Calculated properties

Crystal	Symmetry	System	Method	Result	observed
Na3LuBr6	R3	-	PET-MAD-S 1.6+D3(BJ) (machine-learned potential)	lowest ω_opt(Γ) (< 0 if imaginary) 50.62 1/cm	-
BaSrAu2Si4P6	Pm	-	hybrid DFT (HSE06)	V/N 23.0 A^3/atom	-
SiSn	Pnnm	-	PET-OMAD-S (machine-learned potential)	Debye temperature from elastic constants 279.4 K	-
V₄WZr	#216	-	GAM	density of states within about 0.2 eV of the Fermi energy 1.825 states/eV per atom	-
Ru (ruthenium)	-	+3% uniaxial deformation along [112̄0]	EAM (force field)	lowest ω_opt(Γ) (< 0 if imaginary) 183.1 1/cm	-
AgCa₅	#123	-	hybrid DFT (HSE06)	V/N 37.7 A^3/atom	-
body-centered tetragonal indium	-	-1.5% equibiaxial strain in (100)	hybrid DFT (HSE06)	calculated band gap Eg 0.00 eV	unstrained In (I4/mmm): band gap = 0 eV (a metal, no gap)
Hf₂S₂Se₄Zr	#156	-	rVV10	effective mass of electrons 0.61 m₀	-
MgPdSi₂Sr	#22	-	hybrid DFT (HSE06)	V/N 19.7 A^3/atom	-
H₆IrPbRb	#156	-	PET-OMAD-S (machine-learned potential)	formation energy per atom -0.19 eV/atom	-
LiNaS₄Ta₂	#164	-1% equibiaxial strain in (0001)	DFT (PBEsol)	lowest ω_opt(Γ) (< 0 if imaginary) 45.79 1/cm	-
As₄Ge₂K₃Rb	#8	-	DFT (PBEsol)	calculated Eg (direct) 0.964 eV	-